{"formula": "hexagonal LaBr₃", "xc": "HSEsol", "E_form [eV/atom]": -2.27, "measured": "formation enthalpy -904.3 kJ/mol (298.15 K, quoted from Cordfunke and Konings' critical assessment)"}
{"formula": "Hg3AsS4Br", "sg": "P63mc", "xc": "RPBE", "remark": "it relaxed far from the starting structure", "E_form [eV/atom]": -0.12}
{"formula": "Heusler Ni₂VGa", "xc": "DFT (PBE)", "E_form [eV/atom]": -0.28}
{"formula": "CaWO4", "sg": "I41/a", "xc": "r2SCAN meta-GGA", "E_form [eV/atom]": -2.88, "measured": "formation enthalpy -387 kcal/mol (298 K)"}
{"formula": "Li₂O", "sg": "Fm3̄m, cubic", "xc": "RPBE", "E_form [eV/atom]": -1.71, "measured": "formation enthalpy -142.6 kcal/mol (anti-fluorite, 298 K)"}
{"formula": "scheelite-type LiGdF₄", "xc": "r2SCAN+D3", "E_form [eV/atom]": -4.02}
{"formula": "NaVSi2O6", "sg": "C2/c", "xc": "BEEF-vdW", "E_form [eV/atom]": -2.55}
{"formula": "1T-PtS₂", "xc": "HSE06 hybrid DFT", "remark": "it relaxed far from the starting structure", "E_form [eV/atom]": -0.45, "measured": "formation enthalpy -110.4 kJ/mol (298 K)"}
{"formula": "nickelphosphide (Ni₃P)", "xc": "rVV10", "E_form [eV/atom]": -0.35, "measured": "formation enthalpy -220 kJ/mol"}
{"formula": "A15 Zr3Au", "sg": "Pm-3n", "xc": "B3LYP", "E_form [eV/atom]": -0.35}
{"formula": "Na3MoO4Cl", "sg": "P4/nmm", "xc": "optB88-vdW", "E_form [eV/atom]": -2.24}
{"formula": "Ga₂Sn₂S₅", "sg": "Pna2₁, orthorhombic", "xc": "r2SCAN+D3", "E_form [eV/atom]": -0.70}
{"formula": "Cr2O3", "sg": "R-3c", "xc": "HSE06+D3", "E_form [eV/atom]": -2.38, "measured": "formation enthalpy -1139.7 kJ/mol (298 K)"}
{"formula": "LiAlSi₂O₆", "sg": "C2/c, monoclinic", "xc": "revPBE+D3", "E_form [eV/atom]": -2.75, "measured": "formation enthalpy -730.1 kcal/mol (α spodumene, 298 K)"}
{"formula": "CsOH", "sg": "Cmc2₁, orthorhombic", "xc": "BEEF-vdW", "E_form [eV/atom]": -1.31, "measured": "CsOH (Cmcm): formation enthalpy -100.2 kcal/mol (298 K)"}
{"formula": "CaZnOS", "sg": "P6₃mc, hexagonal", "xc": "HSE06 hybrid DFT", "E_form [eV/atom]": -1.98}
{"formula": "strontianite (SrCO₃)", "sg": "Pnma, orthorhombic", "xc": "DFT-LDA", "E_form [eV/atom]": -2.60, "measured": "formation enthalpy -1220.1 kJ/mol (298 K)"}
{"formula": "orthorhombic SiS2", "sg": "Ibam", "xc": "SCAN", "E_form [eV/atom]": -0.77, "measured": "formation enthalpy -250.6 kJ/mol (298 K)"}
{"formula": "MnSn₂", "sg": "I4/mcm, tetragonal", "xc": "LAK", "E_form [eV/atom]": 0.13, "measured": "formation enthalpy -27.4 kJ/mol (tetragonal, 298 K)"}
{"formula": "Ce3Al", "sg": "P63/mmc", "xc": "r2SCAN meta-GGA", "E_form [eV/atom]": -0.22, "measured": "formation enthalpy -22 kcal/mol (298 K)"}
{"formula": "CoP₃", "sg": "Im3̄, cubic", "xc": "MS2", "E_form [eV/atom]": -0.51, "measured": "formation enthalpy -48.9 kcal/mol (298 K)"}
{"formula": "rocksalt RbI", "xc": "vdW-DF3-opt2", "E_form [eV/atom]": -1.53, "measured": "formation enthalpy -334 kJ/mol (cubic, 298 K)"}
{"formula": "full-Heusler Co₂TiSn", "xc": "revPBE+D3", "E_form [eV/atom]": -0.46, "measured": "formation enthalpy -154 kJ/mol (powder, 298 K, high-temperature direct synthesis calorimetry)"}
{"formula": "Ag3VO4", "sg": "C2/c", "xc": "vdW-DF3-opt2", "E_form [eV/atom]": -1.22}
{"formula": "roaldite (Fe₄N)", "xc": "r2SCANh", "E_form [eV/atom]": -0.04, "measured": "formation enthalpy -2.6 kcal/mol, or -0.0225 eV/atom (298 K)"}
{"formula": "Heusler Ru₂TiSn", "sg": "Fm3̄m, cubic", "xc": "optB88-vdW", "E_form [eV/atom]": -0.55}
{"formula": "B2 ZrRu", "xc": "r2SCAN-L", "E_form [eV/atom]": -0.68, "measured": "formation enthalpy -150 kJ/mol, or -0.79 eV/atom (calorimetry)"}
{"formula": "RbAuCl4", "sg": "C2/c", "xc": "optB88-vdW", "E_form [eV/atom]": -1.15, "measured": "formation enthalpy -614 kJ/mol, or -1.06 eV/atom (isoperibol solution calorimetry)"}
{"formula": "PbBrF", "sg": "P4/nmm, tetragonal", "xc": "MS2", "E_form [eV/atom]": -1.60}
{"formula": "antifluorite Li₂Te", "xc": "PET-MAD (a learned potential that was trained on r2SCAN), at its own relaxed structure and not DFT's", "E_form [eV/atom]": -1.21, "measured": "formation enthalpy -355.64 kJ/mol (298.15 K)"}
{"formula": "PdH", "sg": "Fm3̄m, cubic", "xc": "r2SCAN+D3", "E_form [eV/atom]": -0.09}
{"formula": "α-NaVO₃", "sg": "C2/c, monoclinic", "xc": "HSEsol", "E_form [eV/atom]": -2.41, "measured": "formation enthalpy -1151 kJ/mol (298 K)"}